Crystal & Space group & Case & Theory & Remark & Calculated direct band gap [eV] & measured \\
\hline
orthorhombic InBr & Cmcm, no. 63 & uniaxially strained by -1% along [100] & GGA-PBE & - & 1.246 & unstrained InBr (Cmcm): smallest direct gap 2.33 eV (2 K, polarised reflection) \\
cubic AlAs & - & - & GW (G0W0@PBE) & - & 2.723 & smallest direct gap 3.01 eV (300 K) \\
tetragonal Ti$_{2}$PbBaO$_{6}$ & I4mm, no. 107 & ε$_{biax}$ = +1.6% in the (001) plane, all other strains zero & optB88-vdW & - & 2.059 & - \\
cubic BAs & - & +2.25% shear, axes [110] and [001] & GGA-PBEsol & - & 2.951 & unstrained BAs (F-43m): smallest direct gap 4.12 eV (298 K, ellipsometry) \\
SnHfO4 & Cmmm & - & GW (G0W0@PBEsol) & - & 3.727 & - \\
tetragonal Zr$_{3}$SrBa$_{2}$O$_{9}$ & P4/mmm, no. 123 & - & PBEsol+U & - & 3.399 & - \\
SrGa2Se4 & Cccm & +2.4% biaxial strain in the (010) plane, other dimensions held & GGA-PBEsol & - & 1.906 & - \\
MgHgZn3S5 & R3m & on the lattice of CdHgZn3S5 & GGA-PBEsol & - & 0.882 & - \\
GeSb$_{2}$Se$_{4}$ & - & nanosheet, +1% in-plane uniaxial strain perpendicular to the shortest lattice vector & DFT-LDA & doubtful: the gap is so narrow that the bands may be crossed or inverted & 0.409 & - \\
tetragonal SnF$_{2}$ & - & +1% isotropic strain within the (001) plane & GGA-PBEsol & - & 3.690 & - \\
tetragonal AlScLa$_{2}$O$_{6}$ & P4/mmm, no. 123 & 8 GPa & r²SCAN & - & 3.416 & - \\
orthorhombic ordered Mg$_{0.25}$Cd$_{0.25}$Hg$_{0.5}$Te & Pmm2, no. 25 & +1.5% axial strain along [001] at fixed cross-section & HSE06@PBE & - & 0.920 & - \\
monoclinic ScSb$_{3}$Se$_{3}$Te$_{3}$ & Cm, no. 8 & - & PBE+D3(BJ) & - & 0.617 & - \\
SnO & - & sheet, +1% uniaxial strain in its plane, at right angles to a shortest lattice vector & HSE06@PBE & - & 3.574 & - \\
Ga3P2As & P3m1 & - & GW (G0W0@PBE) & - & 1.805 & - \\
tetragonal AlScO$_{3}$ & I4/mcm, no. 140 & - & DFT-LDA & - & 2.712 & - \\
trigonal Cd$_{2}$HgS$_{2}$Se & P3m1, no. 156 & - & HSE & - & 1.148 & - \\
Li2NbBiO6 & R3 & -1.5% biaxial strain in the (0001) plane, other dimensions held & GGA-PBEsol & - & 1.659 & - \\
tetragonal AlGaZnSe$_{4}$ & I$\bar{4}$, no. 82 & 0.5 GPa & HSE06@PBE & - & 2.924 & - \\
CaZn2As2 & P-3m1 & - & TPSS & - & 0.609 & - \\
monoclinic TaSbO$_{5}$ & P2/m, no. 10 & - & HSE06@PBE & - & 2.810 & - \\
orthorhombic ordered Sn$_{0.5}$Si$_{0.25}$Ge$_{0.25}$O$_{2}$ & Cmmm, no. 65 & - & HSE06@PBE & - & 3.314 & - \\
monoclinic B$_{3}$P$_{2}$As & Cm, no. 8 & - & HSE06@PBE & - & 2.103 & - \\
monoclinic ordered Cd$_{0.625}$Zn$_{0.375}$S$_{0.5}$Se$_{0.5}$ & Cm, no. 8 & - & DFT-LDA & - & 0.488 & - \\